r2SCAN meta-GGA run on YPo (001) (Fm-3m), 12.5 Å film finished: work function φ = 3.27 eV
DFT (PBEsol) run on Ca2ZnO3 (001) (Immm), 14.5 Å film finished: ionization energy = 2.96 eV
DFT (PBEsol) run on SrCdSbBr (C2/m) finished: electron effective mass = 0.09 m₀
DFT (PBEsol) run on Hf6CuZn5 (Immm) finished: Debye temperature Θ_D from the average sound velocity = 256.8 K
r²SCAN+rVV10 run on ramsdellite TiO2, silver on the titanium site (AgTi), 1 in 8 finished: net spin magnetic moment per cell = 1 Bohr magnetons, largest atomic spin magnetic moment = 0.329 Bohr magnetons
r²SCAN+SOC run on Hf2TiC3 (P-3m1), silicon on the carbon site (SiC) (site 3 of 4), 1 in 24 (remark: doubtful: it includes the strain energy of another functional's geometry) finished: ΔE_sub = 3.83 eV
r²SCAN+D4 run on La2H2Cl3I (P3m1), F substituting for Cl (site 2 of 3), 1 in 12 finished: ΔE_sub = -1.62 eV
AM05+SOC run on ordered Sn0.125Ge0.625Si0.25 (Pm), neutral germanium antisite on the tin site (GeSn), 32-atom cell, from the pure elements (remark: doubtful: it includes the strain energy of another functional's geometry) finished: energy of formation = -0.36 eV
r2SCAN meta-GGA run on Ir2CoAl (11-20) (P3m1), 4.1 Å film finished: near-Fermi-level density of states (DOS, window half-width ≈ 0.2 eV) = 0.842 states/eV per atom, near-E_F spin polarization = 3.31 %, largest atomic spin magnetic moment = 1.973 Bohr magnetons
DFT (PBEsol) run on Ti3Pd3SiGe2 (P-62m) finished: ΔE_f = -0.81 eV per atom
HSE06 hybrid DFT run on Li2O (Fm-3m), Bi substituting for Li, 1 in 32 finished: computed largest spacing between adjacent energy levels near the Fermi level = 2.448 eV, computed E_LUMO − E_HOMO = 2.448 eV [lab value: undoped Li2O (Fm-3m): band gap = 8.0 eV]
r2SCAN meta-GGA run on Rb3RhH6 (110) (Fm-3m), 12.2 Å film finished: surface formation energy = 0.37 J/m²